Simulation summary

Crystal	Symmetry	Case	Theory	Remark	Result	expt.
palladium niobium sulfide PdNb2S6	-	2D form	DFT (PBEsol)	-	vacuum work function 5.70 eV	-
PdIn intermetallic	Pm-3m, cubic	-	DFT (PBEsol)	-	volume 17.4 Å³/atom	-
ordered Sn0.25Si0.75O2	C2, monoclinic	-1% biaxial strain in the (001) plane	DFT (PBE)	-	conduction-band effective mass 0.79 m0	-
AlBN2	P3m1, trigonal	-1.6% biaxial strain in the (0001) plane	DFT (PBE)	-	volume 8.2 Å³/atom	-
BiSbTe2	P3m1, trigonal	-2.4% biaxial strain in the (0001) plane	MACE-MPA-0+D3(BJ) (machine-learned potential)	without LO-TO splitting	ω_max(Γ) 174 cm-1	-
vanadium cobalt germanide V4Co7Ge6	Im-3m, cubic	-	DFT (PBE)	-	length of lattice vector a 7.573 Å	-
Ga3Al3NAs5	Pmm2, orthorhombic	+1.6% biaxial strain in the (001) plane	optB88-vdW	-	conduction-band effective mass 0.19 m0	-
zinc-blende nickel oxide	-	-	DFT (PBE)	-	mean density of states in a window of roughly ±0.2 eV centred on EF 0.901 states/eV per atom; mean Fermi speed 2.458 10⁵ m/s; spin polarization around the Fermi energy -51.05 %; largest single-site spin moment (m_max) 1.436 μB	NiO (Fm-3m): ordered moment = 1.8 μB (for Ni, antiferromagnetic)
C36 TiCo2	P63/mmc	+1% uniaxial strain along [0001]	DFT (PBEsol)	-	average Poisson strain -0.252 %	-
fcc gold	-	+3% biaxial strain in the (001) plane	DFT (PBE)	-	mean density of states in a window of roughly ±0.2 eV centred on EF 0.291 states/eV per atom; mean Fermi speed 13.38 10⁵ m/s; average of the two in-plane principal stresses (tension taken as positive) 0.922 GPa	-
SnSi4C5	R3m	+3% biaxial strain in the (0001) plane	DFT (PBE)	-	E_strain 29.18 meV per atom; average of the two in-plane principal stresses (tension taken as positive) 12.75 GPa	-
YInAlN3	P21	+2.4% shear strain between [100] and [010]	DFT (PBE)	-	conduction-band effective mass 0.39 m0	-
Gd2Pt2Cd intermetallic	P4/mbm, tetragonal	-	PBE+U	-	length of lattice vector a 7.841 Å; unit-cell edge length c 3.746 Å	-
ordered Sn0.125Ge0.875	P-43m, cubic	-	GFN1-xTB (tight binding)	-	mean density of states in a window of roughly ±0.2 eV centred on EF 0.043 states/eV per atom; GH 30.04 GPa; VRH-averaged elastic modulus E 78.77 GPa; elastic constant C11 100.9 GPa; elastic constant C12 53.77 GPa; elastic constant C44 35.34 GPa	-
tantalum niobium tungsten silicide TaNbWSi6	P2, monoclinic	-	r2SCAN meta-GGA	-	mean density of states in a window of roughly ±0.2 eV centred on EF 0.271 states/eV per atom	-
GaAl2P3	I-4m2	-	r2SCAN meta-GGA	-	hole effective mass (harmonic mean over directions) 0.318 m0; GH 52.00 GPa; VRH-averaged elastic modulus E 130.8 GPa; elastic constant C11 171.2 GPa; elastic constant C12 32.71 GPa	-
cubic strontium zirconate	-	at 6 GPa	PET-MAD-S 1.6 (machine-learned potential)	without LO-TO splitting	ω_max(Γ) 609 cm-1	-
GeSn6C7	R3m, rhombohedral	-	optB88-vdW	-	mean density of states in a window of roughly ±0.4 eV centred on EF 0.219 states/eV per atom	-
ZnGeS3	R3m, rhombohedral	-	rev-vdW-DF2	-	calculated band gap Eg 0.00 eV	-
Fe2Pt3MnNi2	Pmm2	-	DFT (PBEsol)	not the ground state	density 14.06 g/cm3; ⟨dNN⟩ 2.572 Å; length of lattice vector a 3.650 Å; lattice parameter b 3.738 Å; unit-cell edge length c 7.527 Å; mean bond length between the Mn site and its 12 nearest neighbours 2.647 Å	-
yttrium niobate	P21/c, monoclinic	-	HSE06@PBE	-	calculated smallest direct gap 4.123 eV	YNbO4 (C2/c): band gap = 4.1 eV (powder, absorption edge and luminescence excitation)
gadolinium aluminum boride GdAl3B3	P63/mmc, hexagonal	-	PBE+U	-	formation energy 0.06 eV per atom	-
vacancy-ordered double perovskite rubidium hexabromostannate	-	+1% biaxial strain in the (110) plane	RPBE	-	conduction-band effective mass 0.59 m0	-
sodium indium scandium oxide Na2InScO4	P-3m1, trigonal	-	DFT (PBE)	-	volume 15.1 Å³/atom	-